Simulation summary

| crystal | symmetry | case | functional | remark | B$_0$ [GPa] | observed |
|---|---|---|---|---|---|---|
| WZ indium monophosphide | - | - | PET-OMat-S+D3(BJ) (machine-learned potential) | - | 64 | InP (F-43m): bulk modulus 72.5 GPa |
| ScIn2AlO6 | R3 | - | vdW-DF-C09 | - | 177 | - |
| Cd$_2$SnGeO$_6$ | R3, rhombohedral | - | MACE-MPA-0+D3(BJ) (machine-learned potential) | - | 163 | - |
| In$_3$PAs$_2$ | Imm2, orthorhombic | - | DFT (LDA) | - | 63 | - |
| Mo3WS8 | Imm2 | - | GFN1-xTB (tight binding) | doubtful: it relaxed to a cell whose proportions differ from the given one's by over 8% | 56 | - |
| hexagonal-diamond Ge | P63/mmc | - | DFT-PBEsol | - | 66 | Ge (diamond, Fd-3m): bulk modulus 76 GPa |
| ZrTi$_3$Si$_4$ | Cmc2$_1$, orthorhombic | - | MACE-MPA-0 (machine-learned potential) | - | 144 | - |
| Ta3Nb3Pb2 | R32 | - | MACE-MPA-0 (machine-learned potential) | - | 154 | - |
| Sn$_3$C$_2$Ge | Imm2, orthorhombic | - | MACE-MPA-0 (machine-learned potential) | - | 92 | - |
| InSb (indium monoantimonide) | F$\bar{4}$3m, cubic | cell parameters taken from GaSb | DFT-PBE | - | 87 | unstrained InSb (zincblende, F-43m): bulk modulus 47 GPa |
| In4ScSbAs5N | P3m1 | - | PET-OMat-S (machine-learned potential) | - | 46 | - |
| AgHZnP$_2$O$_7$ | P$\bar{1}$, triclinic | - | MACE-MPA-0 (machine-learned potential) | - | 40 | - |
| InAlP$_2$ | P3m1, trigonal | - | DFT-PBEsol | - | 76 | - |
| B20 PtAl | - | - | DFT-r2SCAN | - | 206 | - |
| Li2AgBi | Fm-3m | on the lattice of Li2AgSn | DFT (LDA) | - | 85 | - |
| AlCu$_2$InO$_4$ | P$\bar{3}$m1, trigonal | cell parameters taken from ScCu$_2$InO$_4$ | DFT-PBE | - | 89 | - |
| rock-salt NbC | Fm-3m | - | PET-OMat-S (machine-learned potential) | - | 284 | bulk modulus 300 GPa (room-temperature experiment of Brown et al. 1966) |
| In3Ga2AlAs6 | C2 | - | PET-OMat-S (machine-learned potential) | - | 53 | - |
| In4PN3 | P-43m | - | PBE+D3(BJ) | - | 104 | - |
| Cu3Au-type PtNi$_3$ | - | cell parameters taken from PtCu$_3$ | PET-OMat-S (machine-learned potential) | - | 148 | - |
| Al$_4$P$_2$AsSb | R3m, rhombohedral | - | r²SCAN+SOC | - | 75 | - |
| 3C-gallium monophosphide | - | - | TPSS | - | 79 | bulk modulus 88.7 GPa (zincblende) |
| Cu2ZnGeTe4 | I-42m | - | PBE+D3 | - | 62 | - |
| Ni8GeSi7 | R3 | - | MACE-MPA-0 (machine-learned potential) | - | 182 | - |
| SrGe$_2$O$_5$ | P$\bar{1}$, triclinic | - | SevenNet-0 (machine-learned potential) | - | 110 | - |
| ScGaN$_2$ | P3m1, trigonal | - | DFT (LDA) | - | 168 | - |
| SnHf3Se8 | P-4 | - | PET-MAD-S 1.6 (machine-learned potential) | - | 11 | - |
| TiWN | P31m | - | DFT-PBE | - | 272 | - |
| TaMoN$_2$ | P$\bar{6}$m2, hexagonal | - | PET-OMAD-S (machine-learned potential) | - | 331 | - |
| Rb$_2$PbCl$_6$ (rubidium hexachloroplumbate(IV)) | Fm$\bar{3}$m, cubic | - | PBEsol+D3(BJ) | - | 19 | - |
| Pb2SbCl | P3m1 | - | PET-MAD-S 1.6 (machine-learned potential) | - | 26 | - |
| CoCu5Sn6 | R-3 | - | SevenNet-l3i5 (machine-learned potential) | - | 79 | - |